| formula | space group | method | result | experiment |
|---|---|---|---|---|
| monoclinic GeIn$_2$Na$_2$Se$_6$ | Cc | revPBE+D3 | lattice constant a 12.753 Å; lattice constant b 7.895 Å; lattice constant c 12.705 Å; cell angle β 109.46 degrees | - |
| Na2SO3 | P-3 | MS2 | lattice constant a 5.444 Å; lattice constant c 6.066 Å | a = 5.451, c = 6.152 Å (hexagonal) |
| akimotoite (MgO$_3$Si) | R$\bar{3}$ | r²SCAN+D3 | lattice constant a 4.717 Å; lattice constant c 13.500 Å | a = 4.722, c = 13.56 Å (ilmenite, hexagonal setting, powder X-ray diffraction) |
| o-BH$_4$Li | - | r2SCAN meta-GGA | lattice constant a 7.195 Å; lattice constant b 4.366 Å; lattice constant c 6.574 Å | - |
| L21 HfInPd$_2$ | - | SCAN | lattice constant a 6.506 Å | a = 6.534 Å (polycrystal, powder X-ray diffraction) |
| tetragonal Cd$_3$P$_2$ | - | HSE06+D3 | lattice constant a 8.664 Å; lattice constant c 12.130 Å | a = 8.76, c = 12.3 Å (Zn3P2 type) |
| orthorhombic B$_2$CsNbO$_6$ | Pmn2$_1$ | vdW-DF-cx | lattice constant a 7.591 Å; lattice constant b 3.972 Å; lattice constant c 9.728 Å | a = 7.527, b = 3.988, c = 9.717 Å (diffraction, on the paper's own axes) |
| green phase BaCuO$_5$Yb$_2$ | - | B3LYP | lattice constant a 12.147 Å; lattice constant b 5.658 Å; lattice constant c 7.199 Å | a = 12.065, b = 5.615, c = 7.057 Å (diffraction, on the paper's own axes) |